Q: What does SCAN+rVV10 give for Tl2AsF5 (I4mm)?
A: The calculated lowest direct band-gap energy E_dir is 4.084 eV.

Task: estimate the GGA-PBEsol result for Y₂Rh₃Al (R3̄m, no. 166).
Answer: E_f -0.9 eV/atom

Q: What does r²SCAN give for Ni₂CuAl (Pmmm, no. 47)?
A: The E_f is -0.4 eV/atom.
Experiment gives Ni2CuAl (alloy, Pm-3m) a formation enthalpy of -155.6 kJ/mol (high-temperature direct reaction calorimetry).

Q: What does r²SCAN+D3(BJ) give for In2AlAs2Bi (Cm)?
A: The volume is 29 Å³ per atom.

Q: What does DFT-LDA give for Ga₅N₄As (Imm2, no. 44)?
A: The DOS near EF (about ±0.2 eV) is 0.063 states/eV per atom.

Task: estimate the r²SCAN result for IrRhPt₁₀ (C2/m, no. 12) (+1.5% isotropic strain within the (001) plane) (remark: without LO-TO splitting).
Answer: highest Γ-point phonon frequency 197 cm-1

Task: estimate the GGA-PBEsol result for MgScZr (P4/nmm, no. 129) (remark: without LO-TO splitting).
Answer: highest Γ-point phonon frequency 247 cm-1

Task: estimate the r²SCAN result for Ba2Cu2SSe2 (C2/m).
Answer: volume 24 Å³ per atom

Task: estimate the HSE result for CsK3AuCl3 (Pm-3m) (+1.5% biaxial strain in the (111) plane).
Answer: calculated lowest direct band-gap energy E_dir 4.658 eV

Q: What does HSE06+D3 give for Li₂TeIBr₅ (Cm, no. 8) (+2% strain applied along the [100] axis)?
A: The longest I bond length in the first coordination shell is 3.039 angstrom and the mean lateral strain ε_lat is -0.508 %.

Q: What does r²SCAN give for Ti₆Nb₄CoPd (I4/mmm, no. 139) (+0.5% isotropic strain within the (110) plane)?
A: The lowest ω_opt(Γ) (< 0 if imaginary) is -46.61 cm-1.

Q: What does GGA-PBEsol give for hexagonal HgO (remark: without LO-TO splitting)?
A: The highest Γ-point phonon frequency is 582 cm-1.

Q: What does r²SCAN give for Ta₃Pt₄Cu (Pmmm, no. 47)?
A: The DOS near EF (about ±0.2 eV) is 0.547 states/eV per atom.

Q: What does r²SCAN+D3(BJ) give for HfNbSe₄ (P2/m, no. 10)?
A: The lowest ω_opt(Γ) (< 0 if imaginary) is 79.58 cm-1.

Q: What does GGA-PBEsol give for Ba₃CaN₂O (P4/mmm, no. 123)?
A: The volume is 24 Å³ per atom.

Task: estimate the MACE-MPA-0 (machine-learned potential) result for YZn₂Ge₂ (P3̄m1, no. 164) (remark: without LO-TO splitting).
Answer: highest Γ-point phonon frequency 186 cm-1